## Sc₂PBi [P6₃/mmc], +0.5% biaxial strain in the (11-20) plane
HSE06 results
cell volume per atom: 22.7 Å3/atom

## ZrSiO₄ (zirconium orthosilicate) [I4₁/amd], +1.5% biaxial strain in the (110) plane
rigid-ion Morse (force field) results
cell volume per atom: 11.1 Å3/atom
expt.: unstrained ZrSiO4 (I41/amd): volume = 10.99 Å³/atom (diffraction)

## Li₂ZnGeTe₄ [I4̄]
SCAN+rVV10 results
cell volume per atom: 29.3 Å3/atom

## Ga4Sb3As [P3m1]
LDA results
cell volume per atom: 26.4 Å3/atom

## Ta₂Rh [I4/mcm]
PET-OMat-S (machine-learned potential) results
cell volume per atom: 17.3 Å3/atom

## KRbTiF₄Cl₂ [Cm]
mBEEF results
cell volume per atom: 20.9 Å3/atom

## Sr₂Sb₂O₂S₃ [C2/m], +2.4% biaxial strain in the (001) plane
PBEsol+D3 results
cell volume per atom: 21.6 Å3/atom

## Hf2MoSiC4 [P3m1], +2.25% uniaxial strain along [1-100]
HSE06 results
cell volume per atom: 13.7 Å3/atom

## NiGaO₃ [P6₃/mmc]
PBEsol results
cell volume per atom: 9.9 Å3/atom

## MgBe5S2Te4 [P3m1], -3% uniaxial strain along [0001]
CHGNet 0.3.0+D3(BJ) (machine-learned potential) results
cell volume per atom: 20.2 Å3/atom

## ZnGePAs [R3m], at 2 GPa
optB86b-vdW results
cell volume per atom: 21.1 Å3/atom

## rocksalt tantalum monocarbide [Fm3̄m], +3% uniaxial strain along [111]
optB88-vdW results
cell volume per atom: 11.3 Å3/atom
expt.: unstrained TaC (Fm-3m): volume = 11.04 Å³/atom (diffraction)

## TlInSeBr₆ [I4̄]
PET-OMat-S (machine-learned potential) results
cell volume per atom: 33.5 Å3/atom

## Mo₃S₅Se [P3m1]
HSE06+D3(BJ) results
cell volume per atom: 16.9 Å3/atom

## Sc2InN3 [Cmcm]
HSE06 results
cell volume per atom: 11.7 Å3/atom

## chalcopyrite silver indium ditelluride
PET-OMAD-S (machine-learned potential) results
cell volume per atom: 33.2 Å3/atom
expt.: volume = 33.02 Å³/atom (diffraction)

## K₃H₂F [P3̄m1]
r2SCAN results
cell volume per atom: 21.0 Å3/atom

## Nb₃Co₂Al₃ [P6̄2m]
PET-OMat-S (machine-learned potential) results
cell volume per atom: 15.6 Å3/atom

## AlBAs2 [R3m], -2% uniaxial strain along [1-100]
PBEsol results
cell volume per atom: 17.9 Å3/atom

## MgLaScCd [F4̄3m], +2% uniaxial strain along [100]
TM results
cell volume per atom: 26.2 Å3/atom

## Mg2TiO4 [P-3m1]
SevenNet-l3i5 (machine-learned potential) results
cell volume per atom: 11.6 Å3/atom

## alpha-titanium
LDA results
cell volume per atom: 16.0 Å3/atom
expt.: volume = 17.66 Å³/atom (diffraction)

## ordered Ga₀.₇₅Al₀.₂₅N [I4̄2m], -4.5% uniaxial strain along [001]
PBEsol results
cell volume per atom: 11.0 Å3/atom

## Heusler NbRu₂Al, +1.6% uniaxial strain along [001]
LDA results
cell volume per atom: 14.3 Å3/atom
expt.: unstrained NbRu2Al (Fm-3m): volume = 14.43 Å³/atom (diffraction)